{"compound": "Li2In3", "space_group": "I41/amd", "method": "r²SCAN, from the optical spectrum", "plasma energy of the free electrons [eV]": 5.04}
{"compound": "SrPd2As2", "space_group": "#139", "system": "wavelength: 633, thickness: 10", "method": "PBEsol, from the optical spectrum", "plasma energy of the free electrons [eV]": 4.92}
{"compound": "Y2SbO2", "space_group": "I4/mmm", "method": "r²SCAN, from the optical spectrum", "plasma energy of the free electrons [eV]": 4.77}
{"compound": "C49 hafnium disilicide", "method": "r²SCAN+rVV10, from the optical spectrum", "plasma energy of the free electrons [eV]": 3.95, "lab value": "plasma energy 1.5 eV (Drude parameters from optical data collated by Nava et al.)"}
{"compound": "ThCBr", "space_group": "#12", "method": "r²SCAN+rVV10, from the optical spectrum", "plasma energy of the free electrons [eV]": 2.97}
{"compound": "ZrTc2", "space_group": "#227", "system": "wavelength: 633, thickness: 10", "method": "PBEsol, from the optical spectrum", "plasma energy of the free electrons [eV]": 5.14}
{"compound": "Ba3Ca2Au2Te2", "space_group": "#166", "method": "r²SCAN+rVV10, from the optical spectrum", "plasma energy of the free electrons [eV]": 1.51}
{"compound": "ScTiRh5P2", "space_group": "P4/mmm", "system": "wavelength: 350, thickness: 10", "method": "r²SCAN, from the optical spectrum", "plasma energy of the free electrons [eV]": 3.44}
{"compound": "CaGeN", "space_group": "P4/nmm", "system": "wavelength: 550, thickness: 20", "method": "r²SCAN+rVV10, from the optical spectrum", "plasma energy of the free electrons [eV]": 5.63}
{"compound": "LiTe", "space_group": "#63", "method": "r²SCAN+rVV10, from the optical spectrum", "plasma energy of the free electrons [eV]": 5.32}
{"compound": "RbRh2Bi2", "space_group": "#139", "method": "r²SCAN+rVV10, from the optical spectrum", "plasma energy of the free electrons [eV]": 3.15}
{"compound": "AuZnGe", "space_group": "#216", "method": "r²SCAN, from the optical spectrum", "plasma energy of the free electrons [eV]": 7.06}
{"compound": "RbMg2Bi2", "space_group": "I4/mmm", "method": "r²SCAN+rVV10, from the optical spectrum", "plasma energy of the free electrons [eV]": 2.72}
{"compound": "anticotunnite magnesium silicide", "method": "r²SCAN, from the optical spectrum", "plasma energy of the free electrons [eV]": 2.24}
{"compound": "LiTiPd2", "space_group": "I4/mmm", "method": "r²SCAN, from the optical spectrum", "plasma energy of the free electrons [eV]": 4.31}
{"compound": "Nb8C7", "space_group": "#225", "method": "r²SCAN, from the optical spectrum", "plasma energy of the free electrons [eV]": 4.77}
{"compound": "KTi2TaS6", "space_group": "#162", "method": "r²SCAN+rVV10, from the optical spectrum", "plasma energy of the free electrons [eV]": 3.03}
{"compound": "YCuAl2", "space_group": "#63", "method": "r²SCAN, from the optical spectrum", "plasma energy of the free electrons [eV]": 3.00}
{"compound": "Ac2PI", "space_group": "#166", "system": "wavelength: 633, thickness: 10", "method": "r²SCAN, from the optical spectrum", "plasma energy of the free electrons [eV]": 2.61}
{"compound": "V2IrB2", "space_group": "P4/mbm", "method": "r²SCAN, from the optical spectrum", "plasma energy of the free electrons [eV]": 3.26}
{"compound": "Mg4Pt5ZnGe5", "space_group": "#62", "method": "r²SCAN, from the optical spectrum", "plasma energy of the free electrons [eV]": 3.88}
{"compound": "CuAu-type NaBi", "method": "r²SCAN+rVV10, from the optical spectrum", "plasma energy of the free electrons [eV]": 7.66}
{"compound": "ScTiIr5P2", "space_group": "#123", "method": "r²SCAN, from the optical spectrum", "plasma energy of the free electrons [eV]": 3.51}
{"compound": "NaB2P2", "space_group": "#25", "system": "wavelength: 633, thickness: 10", "method": "PBEsol, from the optical spectrum", "plasma energy of the free electrons [eV]": 4.56}